Computed values

Q: What does DFT (PBEsol) give for Mg3BN3 in P63/mmc (at 8 GPa)?
A: The cell volume per atom is 11.6 A^3/atom.
Measurements on Mg3BN3 (P63/mmc) at ambient pressure find a volume of 12.46 Å³/atom (diffraction).

Q: What does rVV10 give for monoclinic PtSBr2 in P2_1/m, No. 11?
A: The cell volume per atom is 25.4 A^3/atom.

Q: What does HSE06 hybrid DFT give for Sc2ZnAl in Cmmm?
A: The calculated band gap is 0.00 eV.

Q: What does r2SCAN meta-GGA give for hexagonal CaSiTeO6 in P-6c2, No. 188?
A: The density is 4.518 g/cc, the nearest-neighbor distance averaged over all atoms is 1.878 angstrom, the unit-cell parameter a is 4.909 angstrom, the lattice parameter c is 10.28 angstrom and the mean bond length between the Ca site and its 6 nearest neighbours is 2.397 angstrom.